Benchmark for kaolinite (Al2Si2O5(OH)4)

### Transverse speed of sound
| source | value | notes |
|---|---|---|
| r²SCAN+rVV10 | 3.29 km/s | calculated |
| lab | 2.84 km/s | kaolinite |

### Young's modulus
| source | value | notes |
|---|---|---|
| r²SCAN+D4 | 77 GPa | calculated |
| r²SCAN+rVV10 | 75.7 GPa | calculated |
| lab | 51.97 GPa | kaolinite |

### Debye temperature
| source | value | notes |
|---|---|---|
| r²SCAN+rVV10 | 518 K | calculated |
| lab | 500 K | powder, calorimetric, adiabatic calorimetry |

### Static dielectric constant
| source | value | notes |
|---|---|---|
| r²SCAN+rVV10 | 5.7 | calculated |
| r²SCAN and r²SCAN+rVV10 | 5.72 | calculated |
| lab | 9.1 | kaolinite, at 50 Hz |

### Highest zone-center phonon (calculated without LO-TO splitting)
| source | value | notes |
|---|---|---|
| r²SCAN+rVV10 | 3814 cm⁻¹ | calculated |
| lab | 3684 cm⁻¹ | powder, Raman |

### Formation energy
| source | value | notes |
|---|---|---|
| r²SCAN+rVV10 | -2.462 eV/atom | calculated |
| r²SCAN+D4 | -2.454 eV/atom | calculated |
| lab | -4120 kJ/mol, or -2.512 eV/atom | formation enthalpy, powder, 298 K, drop-solution calorimetry in lead borate |
| lab | -4098.6 kJ/mol, or -2.4988 eV/atom | formation enthalpy, kaolinite, 298 K |

### Bulk modulus
| source | value | notes |
|---|---|---|
| r²SCAN+rVV10 | 69 GPa | calculated |
| r²SCAN+D4 | 69 GPa | calculated |
| lab | 47.9 GPa | kaolinite |

### Poisson's ratio
| source | value | notes |
|---|---|---|
| r²SCAN+rVV10 | 0.32 | calculated |
| lab | 0.319 | kaolinite |

### Volume
| source | value | notes |
|---|---|---|
| PET-MAD-S 1.6+D3(BJ) (machine-learned potential) | 9.512 Å³/atom | calculated |
| r²SCAN+D4 | 9.55 Å³/atom | calculated |
| r²SCAN+D3(BJ) | 9.487 Å³/atom | calculated |
| HSE06+D3 | 9.577 Å³/atom | calculated |
| r²SCAN+rVV10 | 9.53 Å³/atom | calculated |
| the RPA on the volume (on r²SCAN's orbitals) | 9.74 Å³/atom | calculated |
| rev-vdW-DF2 | 9.731 Å³/atom | calculated |
| lab | 9.67 Å³/atom | 2 K, diffraction |

### Density
| source | value | notes |
|---|---|---|
| r²SCAN+D3(BJ) | 2.658 g/cm³ | calculated |
| r²SCAN+D4 | 2.64 g/cm³ | calculated |
| derived from the RPA on the volume (on r²SCAN's orbitals) | 2.588 g/cm³ | calculated |
| r²SCAN+rVV10 | 2.65 g/cm³ | calculated |
| lab | 2.594 g/cm³ | kaolinite, 298 K, X-ray |
| lab | 2.6 g/cm³ | kaolinite |
| lab | 2.59 g/cm³ | kaolinite |